Calculations on MgPd3 [Pmmn] (at 6 GPa) with DFT (r2SCAN) yield a lattice constant a of 4.485 Å, a lattice constant b of 5.560 Å, a lattice constant c of 4.723 Å, a density of 9.689 g/cm³, a mean distance to the nearest neighbour of 2.728 Å and a shortest distance from Pd to its first shell of neighbours of 2.725 Å. With DFT (r2SCAN), we obtain for the strontium ruthenium iron oxide Sr$_{3}$RuFe$_{2}$O$_{9}$ [P-3m1, No. 164] (+1% isotropic strain within the (11-20) plane) a lattice constant a of 5.532 Å, a lattice constant c of 6.819 Å, a density of 5.738 g/cm³, a mean distance to the nearest neighbour of 2.102 Å, a shortest distance from Sr to its first shell of neighbours of 2.733 Å and a longest distance from Sr to its first shell of neighbours of 2.802 Å. Calculations on Sc$_{2}$IrNi$_{2}$Pt intermetallic [C2/c, No. 15] with DFT (r2SCAN) yield a lattice constant a of 9.131 Å, a lattice constant b of 5.018 Å, a lattice constant c of 8.435 Å, a density of 10.87 g/cm³, a mean distance to the nearest neighbour of 2.586 Å and a β of the conventional cell of 110.0 °. As measured, Li2HfF6 (Li2ZrF6 type, P-31m) at ambient pressure has a = 4.969, c = 4.637 Å. With DFT (r2SCAN), we obtain for lithium hexafluorohafnate (Li$_{2}$HfF$_{6}$) [P-31m, No. 162] (at p = 3 GPa) a lattice constant a of 4.866 Å, a lattice constant c of 4.576 Å, a density of 5.420 g/cm³, a mean distance to the nearest neighbour of 1.971 Å, a shortest distance from F to its first shell of neighbours of 1.967 Å and a longest distance from F to its first shell of neighbours of 2.004 Å. With DFT (r2SCAN), we obtain for the lanthanum iron aluminum oxide La$_{2}$FeAlO$_{6}$ [C2/m, No. 12] (+3% isotropic strain within the (001) plane) a lattice constant a of 9.733 Å, a lattice constant b of 5.611 Å, a lattice constant c of 5.485 Å, a density of 6.316 g/cm³, a mean distance to the nearest neighbour of 2.033 Å and a shortest distance from La to its first shell of neighbours of 2.393 Å. Calculations on LiTiNO [Pmmn, No. 59] with DFT (PBEsol) yield a lattice constant a of 2.948 Å, a lattice constant b of 4.049 Å, a lattice constant c of 6.011 Å, a density of 3.925 g/cm³ and a mean distance to the nearest neighbour of 2.009 Å. Calculations on the mercury nitride HgN$_{6}$ [P2$_{1}$/c, No. 14] (+0.75% isotropic strain within the (100) plane) with rev-vdW-DF2 yield a lattice constant a of 3.840 Å, a lattice constant b of 16.62 Å, a lattice constant c of 8.001 Å, a density of 3.989 g/cm³, a mean distance to the nearest neighbour of 1.308 Å and a shortest distance from N to its first shell of neighbours of 1.153 Å. With hybrid DFT (HSE06), we obtain for ordered AlP$_{0.5}$Sb$_{0.5}$ [Fdd2, No. 43] (I-4-type ordering) a lattice constant a of 8.231 Å, a lattice constant b of 8.232 Å, a lattice constant c of 11.55 Å, a density of 3.510 g/cm³ and a mean distance to the nearest neighbour of 2.456 Å. With DFT (r2SCAN), we obtain for Nb4W2Mo3 [P-3m1] a lattice constant a of 4.544 Å, a lattice constant c of 8.391 Å, a density of 11.37 g/cm³ and a mean distance to the nearest neighbour of 2.742 Å. When RhAs (Pnma) is measured, a = 5.65, b = 3.6, c = 6.06 Å (on the paper's own axes). When unstrained RhAs (cherepanovite, Pnma) is measured, the density is 9.72 g/cm³ (natural mineral with minor Ru, Pt, Ni, calculated from X-ray cell). With DFT (r2SCAN), we obtain for MnP-type rhodium monoarsenide (uniaxial strain ε = -0.8% along [001]) a lattice constant a of 5.692 Å, a lattice constant b of 3.624 Å, a lattice constant c of 6.044 Å, a density of 9.473 g/cm³, a mean distance to the nearest neighbour of 2.427 Å and a shortest distance from As to its first shell of neighbours of 2.427 Å. Calculations on Ag$_{5}$PdAl$_{9}$ intermetallic [R3, No. 146] with DFT (r2SCAN) yield a lattice constant a of 7.517 Å, a lattice constant c of 15.89 Å, a density of 5.692 g/cm³, a mean distance to the nearest neighbour of 2.551 Å, a shortest distance from Ag to its first shell of neighbours of 2.547 Å and a longest distance from Ag to its first shell of neighbours of 3.083 Å. With DFT (r2SCAN), we obtain for the strontium gold tin selenide SrAu$_{2}$SnSe$_{4}$ [I222, No. 23] (at p = 4 GPa) a lattice constant a of 6.756 Å, a lattice constant b of 7.628 Å, a lattice constant c of 7.959 Å, a density of 7.417 g/cm³, a mean distance to the nearest neighbour of 2.538 Å and a shortest distance from Sr to its first shell of neighbours of 3.133 Å. Calculations on the yttrium scandium aluminum nitride YSc$_{3}$AlN$_{5}$ [Imm2, No. 44] with DFT (r2SCAN) yield a lattice constant a of 3.177 Å, a lattice constant b of 4.578 Å, a lattice constant c of 15.94 Å, a density of 4.597 g/cm³ and a mean distance to the nearest neighbour of 2.191 Å. Calculations on Ti$_{3}$Mo$_{2}$Al intermetallic [P4/mmm, No. 123] (at p = 8 GPa) with DFT (r2SCAN) yield a lattice constant a of 3.183 Å, a lattice constant c of 9.034 Å, a density of 6.577 g/cm³, a mean distance to the nearest neighbour of 2.670 Å, a shortest distance from Al to its first shell of neighbours of 2.756 Å and a longest distance from Al to its first shell of neighbours of 3.183 Å. With rVV10, we obtain for the vanadium tin platinum selenide VSn$_{2}$PtSe$_{8}$ [P3m1, No. 156] a lattice constant a of 3.821 Å, a lattice constant c of 23.04 Å, a density of 6.357 g/cm³, a mean distance to the nearest neighbour of 2.668 Å, a shortest distance from V to its first shell of neighbours of 2.588 Å and a longest distance from V to its first shell of neighbours of 2.614 Å. With hybrid DFT (HSE06), we obtain for the bismuth aluminum chloride BiAlCl$_{6}$ [R-3, No. 148] a lattice constant a of 6.331 Å, a lattice constant c of 17.24 Å, a density of 3.735 g/cm³ and a mean distance to the nearest neighbour of 2.383 Å.